First-principles data

When Sc2Mo (C2/m) is calculated with r2SCAN, the V/N is 21 Å3/atom.
When Cu3Sr2O4Br2 (I4/mmm, No. 139) is calculated with r2SCAN+U, the V/N is 18 Å3/atom. In experiments on Cu3Sr2O4Br2 (I4/mmm), the volume is 18.22 Å³/atom (diffraction).
When Cr3RbS3 (P6_3/m, No. 176) is calculated with r2SCAN, the V/N is 22 Å3/atom.
We ran r2SCAN+rVV10 on BiAl2As (I-42d, No. 122) and found that its V/N is 27 Å3/atom.
We ran r2SCAN on CuAg2 (I4/mmm) and found that its V/N is 15 Å3/atom.
We ran r2SCAN on Dy3Se4 (I-43d, No. 220) and found that its V/N is 23 Å3/atom.
We ran r2SCAN on ZrHf5 (P-62m, No. 189) and found that its V/N is 23 Å3/atom.
We ran r2SCAN on Ti2W7 (P-3m1) and found that its V/N is 16 Å3/atom.